DFT results

[HSE06] cubic TaMo2 in Fd-3m, on the lattice of TaV2: calculated band gap = 0.00 eV
[r²SCAN+D3(BJ)] trigonal TeAs2 in P-3m1, -0.75% uniaxial strain along [1-100]: strain energy = 0.347 meV atom⁻¹, σ_uniaxial (tensile > 0) = -0.619 GPa
[PBEsol] tetragonal UAg2Ge2 in I4/mmm: ρ = 10.55 g/cm³, average nearest-neighbor distance = 2.638 Å, unit-cell parameter a = 4.050 Å, c-axis lattice parameter = 11.49 Å, mean bond length between the Ag site and its 4 nearest neighbours = 2.620 Å
[PBEsol+SOC] FeCo2Sn in P4/mmm, -1.6% biaxial strain in the (001) plane: electronic density of states near the Fermi level (within about 0.2 eV) = 0.969 states/eV per atom, maximum local spin moment = 2.723 μ_B, largest orbital moment magnitude on any atom = 0.074 μ_B
[PBEsol] tetragonal YCu2AlGa in I4mm, at 10 GPa: unit-cell parameter a = 4.013 Å, c-axis lattice parameter = 9.599 Å, ρ = 6.716 g/cm³, average nearest-neighbor distance = 2.485 Å, minimum first-shell distance around Y = 3.069 Å, longest Y–neighbour distance in the first coordination sphere = 3.141 Å
[HSE06] tetragonal Ti2MoNi in P4/mmm: calculated band gap = 0.00 eV
[PBEsol] orthorhombic Na2PtS2 in Immm, +1.6% uniaxial strain along [010], other dimensions held (remark: doubtful): conduction-band effective mass = 0.40 mₑ
[PBEsol] beta-manganese(II) pyrovanadate, -1.6% biaxial strain in the (001) plane (remark: doubtful: it relaxed to a cell whose proportions differ from the given one's by over 8%): maximum local spin moment = 3.805 μ_B, strain energy = 2.951 meV atom⁻¹, mean in-plane normal stress in the tension-positive convention = -2.486 GPa; vs lab value: unstrained Mn2V2O7 (alpha, triclinic, P-1): ordered moment = 5.19 μB (single crystal, for Mn, 4 K, single-crystal neutron diffraction refinement)